{"compound": "Mg3ZnS4 (magnesium zinc sulfide)", "space_group": "#123", "method": "DFT-PBEsol", "remark": "without LO-TO splitting", "maximum zone-center phonon frequency (no LO-TO splitting) [cm^-1]": 319}
{"compound": "Ti2NbAlC2 (titanium niobium aluminum carbide)", "space_group": "#156", "method": "DFT-PBEsol", "remark": "without LO-TO splitting", "maximum zone-center phonon frequency (no LO-TO splitting) [cm^-1]": 668}
{"compound": "Al4NAs2P", "space_group": "#82", "method": "DFT-PBEsol", "remark": "without LO-TO splitting", "maximum zone-center phonon frequency (no LO-TO splitting) [cm^-1]": 581}
{"compound": "Nb-Ni compound NbNi5", "space_group": "#216", "system": "at 6 gigapascals", "method": "DFT-r2SCAN", "remark": "without LO-TO splitting", "maximum zone-center phonon frequency (no LO-TO splitting) [cm^-1]": 474}
{"compound": "bismuth niobate", "space_group": "#88", "method": "DFT-HSE06", "remark": "without LO-TO splitting", "maximum zone-center phonon frequency (no LO-TO splitting) [cm^-1]": 810, "expt.": "BiNbO4 (Pnna): highest zone-centre phonon 894 cm⁻¹ (powder, Raman scattering at room temperature)"}
{"compound": "AgCuZnPbTe4", "space_group": "#82", "method": "DFT-PBEsol", "remark": "without LO-TO splitting", "maximum zone-center phonon frequency (no LO-TO splitting) [cm^-1]": 187}
{"compound": "ZrMoS4", "space_group": "Pm", "system": "+1.5% biaxial strain in the (001) plane", "method": "r2SCAN+D3(BJ)", "remark": "without LO-TO splitting", "maximum zone-center phonon frequency (no LO-TO splitting) [cm^-1]": 386}
{"compound": "La6AsP3Se2", "space_group": "C2", "system": "+2.4% biaxial strain in the (100) plane", "method": "DFT-PBEsol", "remark": "without LO-TO splitting", "maximum zone-center phonon frequency (no LO-TO splitting) [cm^-1]": 248}
{"compound": "Ti-Pt compound Ti3Pt4", "space_group": "#139", "system": "-0.8% [100] uniaxial strain", "method": "DFT-HSE06", "remark": "without LO-TO splitting", "maximum zone-center phonon frequency (no LO-TO splitting) [cm^-1]": 289}
{"compound": "HgZn5Se6 (mercury zinc selenide)", "space_group": "#156", "method": "PET-MAD-S 1.6+D3(BJ) (machine-learned potential)", "remark": "without LO-TO splitting", "maximum zone-center phonon frequency (no LO-TO splitting) [cm^-1]": 243}
{"compound": "Ti3S2Se4", "space_group": "#164", "method": "rVV10", "remark": "without LO-TO splitting", "maximum zone-center phonon frequency (no LO-TO splitting) [cm^-1]": 344}
{"compound": "Mg2AsN3", "space_group": "Cmc21", "method": "DFT (LDA)", "remark": "without LO-TO splitting", "maximum zone-center phonon frequency (no LO-TO splitting) [cm^-1]": 843}